{"compound": "BiAl2Te2 (bismuth aluminum telluride)", "space_group": "P-3m1, trigonal", "method": "HSE06 hybrid DFT", "calculated minimum direct band gap [eV]": 0.87}
{"compound": "CsKZrF6 (cesium potassium zirconium fluoride)", "space_group": "F-43m, cubic", "method": "DD-r2SCANH with spin-orbit coupling", "calculated electronic band gap [eV]": 13.3}
{"compound": "BeAuScS3 (beryllium gold scandium sulfide)", "space_group": "P-3m1, trigonal", "system": "temperature: 300", "method": "DFT (PBEsol)", "lattice thermal conductivity along the most conductive direction at 300 K from the Boltzmann transport equation with PBEsol [W/(m K)]": 9.11, "lowest directional lattice thermal conductivity at 300 K (PBEsol) [W/(m K)]": 2.81, "lattice thermal conductivity anisotropy ratio (max/min) at 300 K in PBEsol": 3.2, "average κL at 300 K without isotope scattering (PBEsol, phonon BTE) [W/(m K)]": 7.07, "average fractional linewidth Γ/ω at T = 300 K from the phonon BTE with PBEsol force constants [%]": 2.3, "fraction of lattice thermal conductivity due to wave-like tunneling at 300 K from the Boltzmann transport equation with PBEsol [%]": 2}
{"compound": "LaThTaO6 (lanthanum thorium tantalum oxide)", "space_group": "P321, trigonal", "method": "r2SCAN meta-GGA", "cell volume per atom [A^3/atom]": 15}
{"compound": "neodymium dititanate", "space_group": "I4/mmm, tetragonal", "method": "r2SCAN meta-GGA", "cell volume per atom [A^3/atom]": 14, "measured": "Nd2Ti2O7 (P21): volume 12.26 Å³/atom (293 K, diffraction)"}
{"compound": "Mg-Rh compound Mg2Rh", "space_group": "P4/mmm, tetragonal", "method": "r2SCAN meta-GGA", "calculated electronic band gap [eV]": 0.0}
{"compound": "MnPd2Te", "space_group": "Fm-3m", "method": "r2SCAN meta-GGA", "cell volume per atom [A^3/atom]": 17}
{"compound": "rubidium graphite", "space_group": "P6/mmm, hexagonal", "method": "r2SCAN meta-GGA", "magnetic moment per atom [μB per atom]": 0.0}
{"compound": "InCrO3 (indium chromium oxide)", "space_group": "R3c, rhombohedral", "method": "r2SCAN+U+rVV10, averaged at 300 K", "direction-averaged hole mass [m_e]": 3.31}
{"compound": "Pt4Zn5Ge3", "space_group": "P-43m", "method": "anisotropic Eliashberg theory in r2SCAN", "Tc (anisotropic Eliashberg, r2SCAN) [K]": 3.3}
{"compound": "Li2PdSe2 (lithium palladium selenide)", "space_group": "Immm, orthorhombic", "method": "DFT (PBE)", "magnetic moment per atom [μB per atom]": 0.0}
{"compound": "CsK3HgS2 (cesium potassium mercury sulfide)", "space_group": "P3m1, trigonal", "method": "r2SCAN meta-GGA", "formation energy [eV atom⁻¹]": -1.0}